DFT results

| crystal | space group | system | functional | remark | result | measured |
|---|---|---|---|---|---|---|
| InGa6P5As2 | R3m | - | r²SCAN | - | calculated smallest direct gap 0.839 eV | - |
| Cd₂BaTl₂Se₄ | C2/m, #12 | on the lattice of Cs2BaCd2Se4 | HSE06 | - | calculated smallest direct gap 2.394 eV | - |
| CdMg4S2Se3 | Imm2 | - | HSE06 | - | calculated smallest direct gap 3.108 eV | - |
| platinum(II) sulfide | P4₂/m, #84 | -2% biaxial strain in the (100) plane | PBEsol | doubtful: the gap is so narrow that the bands may be crossed or inverted | calculated smallest direct gap 0.209 eV | unstrained PtS (P42/mmc): band gap 0.64 eV (thermal gap) |
| TiCaGeO₅ | C2/c, #15 | - | AM05+U | - | calculated smallest direct gap 3.288 eV | - |
| orthorhombic cadmium diphosphide | - | at 3 GPa | TASK | - | calculated smallest direct gap 2.494 eV | CdP2 (P43212) at ambient pressure: band gap 2.02 eV (single crystal, 293 K) |
| SnZnCl₆ | R3̄, #148 | -1.5% biaxial strain in the (0001) plane | PBEsol | - | calculated smallest direct gap 1.900 eV | - |
| BiTiBaNaO₆ | F4̄3m, #216 | -0.5% biaxial strain in the (001) plane | SCAN+rVV10 | - | calculated smallest direct gap 1.225 eV | - |
| NaBrF | I4/mmm, #139 | - | r²SCAN-L | - | calculated smallest direct gap 1.220 eV | - |
| Cs4Au2AsP | Amm2 | -0.8% uniaxial strain along [100] | TASK | - | calculated smallest direct gap 1.797 eV | - |
| ordered BaCd₀.₅Zn₀.₅OS | P3m1, #156 | - | HSE06 | - | calculated smallest direct gap 3.275 eV | - |
| Rb₂CsI₃Br₆ | C2/m, #12 | - | LDA (VWN) | - | calculated smallest direct gap 1.805 eV | - |
| Al6C3N2 | R-3m | +1% uniaxial strain along [1-100] | r²SCAN0 | doubtful: the step to a band edge, which was taken from another method's bands, may not hold here | calculated smallest direct gap 2.071 eV | - |
| ordered W₀.₅Mo₀.₅S₀.₅Te₁.₂₅Se₀.₂₅ | Cm, #8 | +1.5% biaxial strain in the (001) plane | HSE06+D3 | - | calculated smallest direct gap 1.494 eV; total energy per atom referenced to zero strain 5.907 meV per atom; average in-plane stress (tensile positive) 2.754 GPa | - |
| ordered Cd₀.₂₅Zn₀.₇₅Se | I4̄2m, #121 | - | HSE06 | - | calculated smallest direct gap 2.065 eV | Cd0.25Zn0.75Se (alloy, F-43m): band gap 2.46 eV (film, 15 K, photoluminescence) |
| AuIn₃O₆ | P1̄, #2 | at 2 GPa | LDA | - | calculated smallest direct gap 1.378 eV | - |
| GaSe | Pnnm | - | LDA | - | calculated smallest direct gap 1.379 eV | GaSe (phase not stated): smallest direct gap 2.02 eV (single crystal, 298 K) |
| C₁₆H₁₁IO | P1, #1 | at 1 GPa | HSE06+D3(BJ) | - | calculated smallest direct gap 2.805 eV; hole conductivity effective mass (directional harmonic mean) 2.712 m0 | - |
| C4H9NO4Se | Pc | +0.8% biaxial strain in the (001) plane | r²SCAN+D3(BJ) | - | calculated smallest direct gap 4.334 eV | - |
| HfSrSb₂O₈ | P3̄, #147 | on the lattice of SrHfP2O8 | MGGAC | - | calculated smallest direct gap 3.215 eV | - |
| gold(III) chloride | P2₁/c, #14 | +1.5% shear strain between [001] and [010] | evGW@r²SCAN | - | calculated smallest direct gap 4.034 eV; median optical transition energy 9.128 eV | - |
| B₇Bi₃As₂Sb₂ | R3m, #160 | - | TASK | - | calculated smallest direct gap 0.334 eV | - |
| chalcopyrite CdSnP2 | I-42d | +1% biaxial strain in the (100) plane | HSE06 | - | calculated smallest direct gap 1.179 eV; hole conductivity effective mass (directional harmonic mean) 0.179 m0; total energy per atom referenced to zero strain 1.263 meV per atom; average in-plane stress (tensile positive) 0.878 GPa | unstrained CdSnP2 (chalcopyrite, I-42d): band gap 1.17 eV |
| AgYBaSe₃ | Cmcm, #63 | - | HSE06 | - | calculated smallest direct gap 2.425 eV | - |